Computed values

Within r²SCAN, Se on the S site (next to 2 Te and 1 Zr) in a sheet of ZrTeS4 (on 1 of 48 sublattice sites) (remark: doubtful: the cells may differ in a second way, such as a distortion that only some of them made, so their differences needn't come from the stated change) is found to have a lattice constant a of 3.760 Å, a b-axis length of 6.602 Å, a thickness between the outermost atoms of 3.195 Å, an average bond length at the dopant site (3 nearest neighbors) of 2.757 Å and a change in the in-plane area per atom of 0.640 %.

Within B3LYP, Ca on the Sn site in cubic SnBaO3 in Pm-3m (on 1 of 8 sublattice sites) is found to have a calculated widest gap in the density of states around EF of 3.258 eV and a calculated energy of the lowest unoccupied state relative to the highest occupied state of 0.000 eV. As measured, undoped SnBaO3 (cubic perovskite, Pm-3m) has a band gap of 3.17 eV (single crystal, 5 K, optical absorption).

intermetallic SrGa6 in P4/mmm was studied in WC, where its near-Fermi-level density of states (DOS, window half-width ≈ 0.4 eV) equals 0.307 states/eV per atom.

A neutral Sr vacancy (9-fold site) in intermetallic Sr5Au2Ga in Fmmm (32-atom supercell) was studied in r2SCAN+D3(BJ)-ATM, where its near-Fermi-level density of states (DOS, window half-width ≈ 0.4 eV) equals 0.690 states/eV per atom.

Within WC, the (110) surface of Zr2MoAu in P4/mmm (9.6 Å film) is found to have a workfunction of 4.22 eV.

Within r2SCAN+rVV10, manganese zinc fluoride (Mn3ZnF8) in C222 (remark: not the ground state) is found to have a maximum local spin moment of 4.441 Bohr magnetons.

Within GGA-PBEsol, MgCdZn3Te5 in R3m is found to have a ΘD (elastic) of 196.2 K.

Within HSE, the (010) face of scandium bismuth telluride (Sc5BiTe4) in Immm (5.8 Å thin film) is found to have a workfunction of 3.58 eV.

intermetallic Ta2Fe3Co in P63/mmc was studied in GGA-PBEsol, where its average volume per atom equals 12.4 Å^3/atom.

Within HISS, Ga2In3P3Sb2 in Cm is found to have a conduction-band effective mass of 0.08 mₑ.

A neutral C interstitial defect in β-Po (32-atom supercell) was studied in optB88-vdW, where its near-Fermi-level density of states (DOS, window half-width ≈ 0.4 eV) equals 0.601 states/eV per atom.

Within r2SCAN+rVV10, intermetallic Ni3Ga2Al in P-3m1 is found to have a near-Fermi-level density of states (DOS, window half-width ≈ 0.2 eV) of 0.416 states/eV per atom.

Pb on the In site in silver zinc indium selenide (AgZnInSe3) in Cm (on 1 of 6 sublattice sites) was studied in r²SCAN, where its calculated widest gap in the density of states around EF equals 0.543 eV and its calculated energy of the lowest unoccupied state relative to the highest occupied state equals 0.000 eV.

Within r2SCAN+rVV10, Ge2C(110) surface in I41/amd (11.0 Å thin film) is found to have a near-Fermi-level density of states (DOS, window half-width ≈ 0.2 eV) of 0.256 states/eV per atom.

Sn on the Al site (site 2 of 6) in Al6PAs3Sb2 in Pm (4.17% Sn substitution) was studied in mBJ, where its calculated widest gap in the density of states around EF equals 1.380 eV and its calculated energy of the lowest unoccupied state relative to the highest occupied state equals 0.000 eV.

Within r²SCAN, ordered Ta0.375Nb0.625(110) surface in P4/mmm (11.6 Å thin film) is found to have a calculated bandgap energy of 0.00 eV.

Neutral Au on the In site (site 1 of 2) in intermetallic Zr4AuIn3 in P4/mmm (32-atom supercell) was studied in rev-vdW-DF2, where its near-Fermi-level density of states (DOS, window half-width ≈ 0.4 eV) equals 0.728 states/eV per atom.

The (010) face of copper tin telluride (Cu2SnTe3) in Imm2 (12.9 Å thin film) was studied in r2SCAN+SOC, where its near-Fermi-level density of states (DOS, window half-width ≈ 0.2 eV) equals 0.072 states/eV per atom.

Within GGA-PBEsol, a (001) film of TaRh (about 11 Å thick ({0001} on the underlying hexagonal axes), with Ir for the outermost Rh) is found to have a workfunction of 4.59 eV.

The (110) face of yttrium indium selenide (Y5InSe4) in I4/m (12.9 Å thin film) was studied in BLYP (remark: doubtful: it includes the strain energy of another functional's geometry), where its specific surface energy equals 0.46 J/m2.

CaSc2In3 in P4/mmm was studied in GGA-PBEsol, where its average volume per atom equals 23.4 Å^3/atom.

The (010) face of yttrium iridium germanide (YIrGe) in Pnma (8.5 Å thin film) was studied in r²SCAN, where its near-Fermi-level density of states (DOS, window half-width ≈ 0.2 eV) equals 0.500 states/eV per atom.

Within r²SCAN, the (001) face of potassium sodium ruthenium oxide (KNaRu2O6) in C2/c (3.4 Å thin film) (remark: not the ground state) is found to have a maximum local spin moment of 0.473 Bohr magnetons.

ScZrTaO6 in P42nm was studied in r2SCAN+D3(BJ), where its heat of formation equals -3.56 eV per atom.